DFT results

formula & symmetry & experiment & theory & result \\
\hline
orthorhombic B3CsGeO7 & Pna2_1 & band gap = 5.76 eV & HSEsol & computed E_gap 6.74 eV \\
AlB2-type magnesium diboride & P6/mmm & formation enthalpy = -51.5 kJ/mol, or -0.178 eV/atom (calorimetry) & DFT-PBEsol & enthalpy of formation -0.13 eV/atom \\
orthorhombic chromium dichloride & Pnnm & - & DFT-HSE06 & computed smallest direct band-gap energy E_g,dir 3.93 eV \\
cubic thallium vanadium sulfide & I-43m & volume = 26.41 Å³/atom (diffraction) & r2SCAN+D4 & mean atomic volume 26.8 Å3/atom \\
L12 CrPt3 & Pm-3m & volume = 14.52 Å³/atom (diffraction) & BLYP & mean atomic volume 15.9 Å3/atom \\
skutterudite LaRu4Sb12 & - & - & DFT-PBEsol & elastic modulus C33 211 GPa; elastic modulus C44 41.8 GPa; elastic modulus C66 41.8 GPa \\
orthorhombic BaO5Sm2Zn & Pnma & static permittivity = 18.5 (ceramic, microwave frequency (GHz)) & RPBE & static dielectric constant κ 33.0 \\
orthorhombic Bi6Cu3IS10 & Pnma & - & optB86b-vdW & computed E_gap 0.58 eV \\
orthorhombic La2S5Zr & Pnma & - & r2SCAN+rVV10 & enthalpy of formation -2.33 eV/atom \\
zinc-blende indium monoarsenide & F-43m & bulk modulus = 61 GPa & optB88-vdW & bulk modulus 50 GPa \\
rock-salt nickelous oxide & - & C44 = 110 GPa (298 K, experiment quoted from du Plessis et al. 1971) & DFT-PBEsol & elastic modulus C33 393 GPa; elastic modulus C44 53.3 GPa; elastic modulus C66 53.3 GPa \\
C15 Al2Sc & Fd-3m & formation enthalpy = -141.6 kJ/mol (reaction calorimetry) & revPBE & enthalpy of formation -0.48 eV/atom \\